First-principles data

| Formula | Symmetry | System | Method | Remark | Result | measured |
|---|---|---|---|---|---|---|
| SiO2 | P2_1/c, No. 14 | biaxial ε_∥ = +0.75%, (100) plane | DD-r2SCANH | - | calculated lowest direct bandgap 10.54 eV | unstrained SiO2 (P42/mnm): optical gap 8.75 eV (single crystal, 290 K, optical absorption threshold) |
| TiSeTe | P-3m1, No. 164 | - | r2SCAN+rVV10 | - | lowest ω_opt(Γ) (< 0 if imaginary) 27.04 cm⁻¹ | - |
| MgCd3Zn2Se6 | P1, No. 1 | - | HSE | doubtful: it includes the strain energy of another functional's geometry | mixing energy relative to Mg2ZnSe3 and Cd2ZnSe3 in the Cc structure 0.481 meV/atom | - |
| Cd2HgS2Te | P3m1, No. 156 | - | HSE | - | calculated band gap 0.31 eV | - |
| Mo3Ir | Pm-3n | - | mBEEF | - | volume 14.9 A^3/atom | - |
| VPd2Ni2 | C2/m, No. 12 | - | GGA-PBEsol | - | Debye temperature from elastic constants 400.5 K | - |
| Ba4Hg | I4/m, No. 87 | - | PET-OMat-S (machine-learned potential) | - | Hill-averaged shear modulus G_H 6.08 GPa; isotropic Young's modulus in the Voigt–Reuss–Hill (VRH) scheme 15.38 GPa; c11 15.97 GPa; c12 9.75 GPa; c13 5.32 GPa; c33 26.21 GPa | - |
| Mg3CdO2S2 | C2, No. 5 | - | r²SCAN | - | mass density 3.386 g/cm³; mean distance to the closest neighbouring atom 2.134 Å; a-axis lattice constant 11.14 Å; b 5.216 Å; lattice parameter c 5.313 Å; conventional unit-cell parameter β 116.6 degrees | - |